When Cu2SnTe3 in Imm2 (+1.6% biaxial strain in the (001) plane) is calculated with PET-MAD-S 1.6 (machine-learned potential) (remark: without LO-TO splitting), the highest phonon wavenumber at q = 0 (without LO–TO splitting) is 181 cm-1.
When Pb4CGe3 in P3m1 is calculated with DFT (LDA), the minimum optical phonon frequency ω_min at the Γ point (imaginary modes negative) is 17.02 cm-1.
When CsLiTeBr5Cl in P1 is calculated with DFT-PBEsol, the average ε_∞ is 3.554 and the mean long-wavelength refractive index is 1.885.
When HgMn3STe3 in Amm2 is calculated with MACE-MPA-0 (machine-learned potential) (remark: not the ground state), the minimum optical phonon frequency ω_min at the Γ point (imaginary modes negative) is 20.27 cm-1.
We ran PET-OMAD-S (machine-learned potential) on AgInSn in R-3m and found that its C11 is 67.75 GPa, its C12 is 55.51 GPa, its C13 is 47.28 GPa, its C33 is 63.95 GPa and its C44 is 3.45 GPa.
We ran DFT (r2SCAN) on Au2Ga2SeS3 in Cm and found that its hole effective mass (harmonic mean over directions) is 0.587 m_e, its highest Gamma-point phonon wavenumber of the calculated cell is 371.5 cm-1 and its enthalpy of mixing ΔH_mix from the I-42m end members AuGaSe2 and AuGaS2 is 1.449 meV atom⁻¹.
When Cd2Al in Cmmm is calculated with PET-OMAD-S (machine-learned potential), the Voigt–Reuss–Hill shear modulus is 11.10 GPa, the E_Hill is 31.39 GPa, the Poisson's ratio (Voigt–Reuss–Hill average) is 0.414, the v_L (polycrystal) is 3.274 km s⁻¹, the polycrystalline transverse sound velocity is 1.256 km s⁻¹ and the Debye temperature derived from elastic moduli is 156.8 K.
We ran DFT-PBEsol on AgCuAl2Se4 in I-42m and found that its theoretical lowest direct band-gap energy E_dir is 0.551 eV.
We ran hybrid DFT (HSE06) on La2Pb2SO3Cl2 in Pm and found that its formation enthalpy is -2.15 eV atom⁻¹.
Experiment gives Si0.75Ge0.25 (alloy, amorphous) a thermal conductivity of 0.76 W/(m K) (298 K, sputtered film, out-of-plane) and a thermal conductivity of 0.76 W/(m K) (298 K, cross-plane, sputtered film). When GeSi3 in P3m1 (pressurized to 8 GPa) is calculated with PET-MAD-S 1.6 (machine-learned potential), the average lattice thermal conductivity at 300 K is 91.42 W/(m·K), the lattice contribution to the thermal conductivity normal to the c axis at 300 K is 100.5 W/(m·K), the c-axis phonon thermal conductivity κ_ph at T = 300 K is 73.32 W/(m·K) and the directionally averaged lattice thermal conductivity at 300 K without isotope scattering is 104.5 W/(m·K).
When Mn2FeIn in F-43m is calculated with DFT (LDA) (remark: not the ground state), the density of states within about 0.2 eV of the Fermi energy is 1.446 states/eV per atom, the mean Fermi velocity ⟨v_F⟩ is 1.727 10⁵ m/s, the spin polarization near E_F is -36.83 % and the largest atomic spin magnetic moment is 3.130 Bohr magnetons.
When HfTiMoZn in F-43m is calculated with DFT (r2SCAN), the density of states within about 0.2 eV of the Fermi energy is 0.880 states/eV per atom, the mean Fermi velocity ⟨v_F⟩ is 3.351 10⁵ m/s, the orientationally averaged unscreened plasma frequency is 4.332 eV and the ρ_0λ averaged over transport directions is 9.572 10⁻¹⁶ Ω m².
We ran DFT (LDA) on Cu2InAlS4 in I-42m and found that its hole effective mass (harmonic mean over directions) is 0.318 m_e.
When Ga2Al2PBi3 in R3m is calculated with hybrid DFT (HSE06) (remark: doubtful: it includes the strain energy of another functional's geometry), the formation enthalpy is -0.07 eV atom⁻¹.
We ran DFT (r2SCAN) on Ba3Sc2ZrO9 in P-3m1 (+3% biaxial strain in the (11-20) plane) and found that its minimum optical phonon frequency ω_min at the Γ point (imaginary modes negative) is 71.81 cm-1.
We ran DFT-PBEsol on Ru5Cu3 in P-6m2 and found that its minimum optical phonon frequency ω_min at the Γ point (imaginary modes negative) is 58.46 cm-1.
We ran TM on VPt in P4/mmm and found that its density of states within about 0.2 eV of the Fermi energy is 0.674 states/eV per atom and its mean Fermi velocity ⟨v_F⟩ is 4.617 10⁵ m/s.
Experimentally, unstrained AgInS2 (chalcopyrite, I-42d) has a band gap of 1.91 eV (300 K, direct, photoconductivity). When chalcopyrite AgInS2 (+1% strain applied along the [100] axis) is calculated with hybrid DFT (HSE06), the theoretical lowest direct band-gap energy E_dir is 1.514 eV, the energy difference ΔE with respect to the unstrained lattice is 0.223 meV atom⁻¹ and the longitudinal stress in uniaxial tension (+) or compression (−) is 0.289 GPa.
In experiments on unstrained ZnO (P63mc), the volume is 11.90 Å³/atom (298 K, diffraction). When ZnO in P42/mnm (+2.4% strain applied along the [001] axis) is calculated with DFT (r2SCAN), the cell volume per atom is 12.4 Å³ per atom.
When Ga4NP3 in P3m1 is calculated with MACE-MPA-0 (machine-learned potential), the formation enthalpy is -0.29 eV atom⁻¹.
We ran DFT-PBEsol on ScZrSnN in P-6m2 (at the lattice parameters of ScTiSnN) and found that its density of states within about 0.2 eV of the Fermi energy is 0.307 states/eV per atom.
We ran DFT (r2SCAN) on La2W4SiGe3C2 in I4mm (+1.6% strain applied along the [110] axis) and found that its cell volume per atom is 17.0 Å³ per atom.
When Pt2Ge2TeS in P21 (pressurized to 20 GPa) is calculated with hybrid DFT (HSE06), the cell volume per atom is 16.8 Å³ per atom.
We ran optPBE-vdW on MgSn5 in R32 and found that its density of states within about 0.2 eV of the Fermi energy is 0.549 states/eV per atom.
We ran optB88-vdW on InGaAlBAs4 in I-4 (remark: doubtful: it includes the strain energy of another functional's geometry) and found that its formation enthalpy is -0.19 eV atom⁻¹.
We ran HSE06+BSE on Mg3BeSe4 in P-43m and found that its n_BSE(589 nm) is 2.463.
We ran mBEEF on PtZn2In in I-4m2 and found that its density of states within about 0.2 eV of the Fermi energy is 0.152 states/eV per atom and its mean Fermi velocity ⟨v_F⟩ is 12.29 10⁵ m/s.
We ran DFT-PBEsol on CsInBr3 in Imm2 and found that its theoretical lowest direct band-gap energy E_dir is 2.627 eV.
We ran WC on RuAl in Cmme and found that its density of states within about 0.2 eV of the Fermi energy is 1.000 states/eV per atom.
When BaSrAlGa3O8 in P3 is calculated with r2SCAN+D4 (remark: doubtful), the hole effective mass (harmonic mean over directions) is 2.164 m_e.
When FeSi in P63/mmc is calculated with DFT (r2SCAN), the cell volume per atom is 15.9 Å³ per atom.
When Ca2SiTe4 in I-42m is calculated with DSH, the theoretical lowest direct band-gap energy E_dir is 3.001 eV.